Simulation summary

Crystal, Space group, Case, Functional, Remark, Result, experiment
KInO2, Pna21, -, DFT-LDA, doubtful, hole mass (harmonic mean over directions) 1.630 m_e, -
1T-platinum disulfide, -, "(10-10) biaxial strain, ε = +3%", SevenNet-l3i5+D3(BJ) (machine-learned potential), -, volume 18 Å³/atom, unstrained PtS2 (P-3m1): volume 18.26 Å³/atom (diffraction)